DFT results

formula  space group  case  measured  theory  remark  result
romarchite (tin(II) oxide)  -  2D form, 1L  -  PBE+D3(BJ)  -  E_f -1.18 eV per atom
Ag-Cu-Sn compound AgCu₂Sn  Pmn2₁  -  -  DFT (PBEsol)  -  E_f 0.02 eV per atom
Ga3Al2As5  R3m  (11-20) surface, 6.0 Å film  -  r2SCAN meta-GGA  doubtful: it includes the strain energy of another functional's geometry  surface energy γ 0.82 J/m²
Pt₃S₂Se₄  P3m1  neutral sulfur vacancy (VS) (site 1 of 2), 36-site supercell, all Δμ = 0 relative to the elemental phases  -  PET-OMAD-S (machine-learned potential)  doubtful: it includes the strain energy of another functional's geometry  E_f 1.92 eV
magnesium cadmium zinc oxide (MgCdZnO₃)  P3m1  phosphorus replacing oxygen (PO) (next to 3 Cd and 3 Zn), site fraction 1/12  -  DFT (PBEsol)  -  substitutional energy 4.73 eV
Hg₅S₃Se₂ (112̄0)  R3m  6.4 Å slab  -  PET-OMat-S (machine-learned potential)  -  surface energy γ 0.15 J/m²
TaWMo2  Fm-3m  -  -  PET-OMAD-S (machine-learned potential)  -  B_0 253 GPa
tungsten molybdenum selenide (WMoSe₄)  Pmmn  2D form, 4-layer slab  Mo0.5W0.5Se2 (monolayer, P63/mmc): optical gap 1.57 eV (monolayer, 300 K, photoluminescence)  BLYP  -  theoretical E_gap 0.94 eV
Ru-Rh-Al compound Ru₃RhAl₄  Im3̄m  neutral aluminum vacancy (VAl), 32-site supercell, all Δμ = 0 relative to the elemental phases  -  DFT (PBEsol)  doubtful  E_f 4.51 eV
CdI2-type hafnium(IV) selenide  -  2D form, 1L  bulk HfSe2 (P-3m1): band gap 1.1 eV  HSE06@PBE  -  theoretical E_gap 1.31 eV
Fe-Pt-Ni compound FePtNi₂  Imma  (110)-oriented surface, 8.5 Å slab  -  DFT (PBEsol)  -  magnetic moment 1.16 Bohr magnetons per atom
Pd-Au-Sn compound PdAuSn₈  C222  (010)-oriented surface, 11.5 Å slab  -  vdW-DF-cx  -  work function 3.97 eV
Ru3CoAl6  P3m1  neutral Co interstitial, 30-atom cell, from the pure elements  -  DFT (PBEsol)  -  E_f -1.79 eV
Al (aluminium)  -  film, in (112̄0) orientation,, around 10 angstroms thick, outermost aluminum swapped out for scandium  -  RPBE  -  work function 3.28 eV
Janus PtSSe  P3m1  -  -  DFT-LDA  doubtful  density of electronic states g(E) within roughly 0.2 eV on either side of the Fermi level 0.175 states/eV per atom
Co-Pt-Al compound CoPtAl₂  P4/mmm  copper replacing cobalt (CuCo), site fraction 1/8  -  DFT (PBEsol)  -  substitutional energy 0.81 eV
orthorhombic antiperovskite Ca₃NP  -  -  Ca3NP (Pm-3m): volume 21.16 Å³/atom (diffraction)  PET-MAD-S 1.6 (machine-learned potential)  -  V/N 20.8 Å3/atom
ZnO  -  (10-10) film, about 11 Å thick, with Cd for the outermost Zn  -  DFT-LDA  -  ionization energy 5.46 eV
LaRu2Si2  I4/mmm  Ni substituting for Si, 1 in 10  -  SevenNet-0 (machine-learned potential)  -  substitutional energy 2.22 eV
magnesium zinc oxide (MgZn₅O₆)  P31m  -  -  DFT (PBE)  -  directionally averaged hole effective mass (harmonic mean) 0.589 m₀; Hill shear modulus 41.74 GPa; VRH-averaged elastic modulus E 112.8 GPa; C11 187.4 GPa; C12 105.0 GPa
Al6P2NAs3  P31m  Sn substituting for Al (site 1 of 3), 1 in 18  -  PBEsol+D3(BJ)  doubtful: it includes the strain energy of another functional's geometry  substitutional energy 2.14 eV
VNi2  -  (001) film, about 8 Å thick, with Pt for the outermost Ni  -  LDA (VWN)+SOC  -  density of electronic states g(E) within roughly 0.2 eV on either side of the Fermi level 1.030 states/eV per atom
scandium aluminum nitride (Sc₅AlN₆)  C2/m  (100)-oriented surface, 6.7 Å slab  -  DFT-LDA  -  ionization energy 3.70 eV
Al₅P₂As₃  R3m  -  -  DFT (PBE)  -  E_f -0.54 eV per atom
PtInAl  F-43m  (110) surface, 11.0 Å film  -  DFT (PBE)  -  surface energy γ 0.90 J/m²
W-Mo compound W₃Mo₂  Fmmm  (010)-oriented surface, 8.9 Å slab  -  vdW-DF2  -  density of electronic states g(E) within roughly 0.2 eV on either side of the Fermi level 0.867 states/eV per atom
magnesium cadmium telluride (MgCdTe₂)  P3m1  (112̄0)-oriented surface, 9.1 Å slab  -  DFT (PBEsol)  -  electron affinity 3.62 eV
Al₄As₃P  P4̄3m  -  -  DFT (PBE)  -  CBM effective mass 0.31 m₀
InAlO3  Cc  -  -  DFT (PBEsol)  -  CBM effective mass 0.38 m₀
Sn₃S₂Se₄  C2/m  2D form, 1L  -  r2SCAN meta-GGA  -  directionally averaged hole effective mass (harmonic mean) 0.405 m₀
Pt2Rh  P-3m1  (0001) surface, 6.8 Å film  -  DFT (PBE)  -  density of electronic states g(E) within roughly 0.2 eV on either side of the Fermi level 2.224 states/eV per atom
Sn6Ge3Si5  P1  Mg substituting for Sn (site 5 of 6), 1 in 12  -  DFT (PBEsol)  -  density of electronic states g(E) within roughly 0.4 eV on either side of the Fermi level 0.166 states/eV per atom